DFT results

## orthorhombic Sr2SnS3F2 (Pnma)
revPBE+D3 results
atomic volume: 20.7 Å³ per atom
lab value: volume 20.79 Å³/atom (diffraction)

## rock-salt VN (Fm-3m)
optB86b-vdW results
lattice parameter a: 4.097 Å
lab value: a = 4.13 Å (NaCl type)

## Ba3Dy2P4S16 (Pbcn)
PBE0 results
formation enthalpy: -1.34 eV atom⁻¹

## cubic CsPbCl3 (Pm-3m)
vdW-DF3-opt2 results
elastic stiffness constant C33: 60.2 GPa
elastic stiffness constant C44: 5.0 GPa
elastic stiffness constant C66: 5.0 GPa
lab value: C44 5.04 GPa (by ultrasound)

## monoclinic Ba2ZnSi2O7 (C2/c)
r2SCAN0 results
high-frequency dielectric constant: 2.80

## B2 HfRh
vdW-DF2 results
atomic volume: 18.6 Å³ per atom
lab value: volume 16.80 Å³/atom (diffraction)

## 9R-BaRuO3 (R-3m)
BEEF-vdW results
lattice parameter a: 5.824 Å
c-axis length: 21.992 Å
lab value: a = 5.755, c = 21.621 Å (diffraction)

## B11 ZrAg (P4/nmm)
HSEsol results
lattice parameter a: 3.450 Å
c-axis length: 6.544 Å
lab value: a = 3.468, c = 6.603 Å (diffraction)

## sanmartinite (ZnWO4)
GGA-PBE results
formation enthalpy: -1.93 eV atom⁻¹
lab value: formation enthalpy -293 kcal/mol, or -2.12 eV/atom (298 K)

## body-centered cubic Li
GGA-PBE results
atomic volume: 20.3 Å³ per atom
lab value: volume 21.05 Å³/atom (20 K, diffraction)

## EuF2 (Fm-3m)
GGA-PBE results
polycrystalline shear modulus G: 29.1 GPa
polycrystalline Young's modulus E: 76.1 GPa
ν (polycrystalline): 0.307
elastic stiffness constant C11: 111 GPa
elastic stiffness constant C12: 43.1 GPa
elastic stiffness constant C13: 43.1 GPa
lab value: shear modulus 30.81 GPa (fluorite, 300 K, Hill average, ultrasonic pulse), Poisson's ratio 0.294 (fluorite, 300 K, Hill average, ultrasonic pulse), C11 107.4 GPa (fluorite, single crystal, 300 K, ultrasonic), C12 43.4 GPa (fluorite, single crystal, 300 K, ultrasonic)

## BaTiSi3O9 (P-6c2)
GGA-PBEsol results
bulk modulus B: 116 GPa
lab value: bulk modulus 117.9 GPa (benitoite, low-pressure hexagonal, single crystal, single-crystal X-ray diffraction compression)